[PBE+D3(BJ)] CuKNa2O2 [No. 107]: cell volume per atom = 16.8 Å3/atom
[GGA-PBE] zinc telluride [No. 216], biaxially strained by +2.4% in the (001) plane: cell volume per atom = 30.1 Å3/atom [expt.: unstrained ZnTe (F-43m): volume 28.22 Å³/atom (diffraction)]
[GGA-PBE] HoNi4S7 [Pmmn]: cell volume per atom = 17.1 Å3/atom
[r²SCAN] Zr3TiO8 [Pmmm]: cell volume per atom = 10.6 Å3/atom
[rev-vdW-DF2] InN [F-43m]: cell volume per atom = 15.7 Å3/atom [expt.: InN (P63mc): volume 15.39 Å³/atom (diffraction)]
[GGA-PBE] Cd3S3SeZn [No. 160]: cell volume per atom = 25.4 Å3/atom
[PBE+D3(BJ)] CuI [P3m1], +2% biaxial strain in the (0001) plane: cell volume per atom = 26.5 Å3/atom [expt.: unstrained CuI (F-43m): volume 29.08 Å³/atom (diffraction)]
[GGA-PBEsol] AgIrRu2 [No. 12]: cell volume per atom = 14.3 Å3/atom
[r²SCAN] Mo3N4Ta3 [No. 99], uniaxially strained by +1% along [110]: cell volume per atom = 11.6 Å3/atom
[SevenNet-l3i5 (machine-learned potential)] zinc selenate [No. 63]: cell volume per atom = 12.9 Å3/atom
[PBE+D3(BJ)] TaReS2Se2 [R3m]: cell volume per atom = 18.7 Å3/atom
[GGA-PBEsol] HfMoN3Ti [No. 156], biaxially strained by -4.5% in the (11-20) plane: cell volume per atom = 9.9 Å3/atom
[GGA-PBE] NbO4Ti [No. 65]: cell volume per atom = 11.3 Å3/atom
[GGA-PBE] Cd3MgTe4 [No. 156], uniaxially strained by +3% along [11-20]: cell volume per atom = 35.9 Å3/atom
[PBE+D4] trigonal tellurium, biaxially strained by +1% in the (0001) plane: cell volume per atom = 33.1 Å3/atom [expt.: unstrained Te (P3221): volume 33.77 Å³/atom (diffraction)]
[GGA-PBE] Ni3Pd [No. 47]: cell volume per atom = 12.1 Å3/atom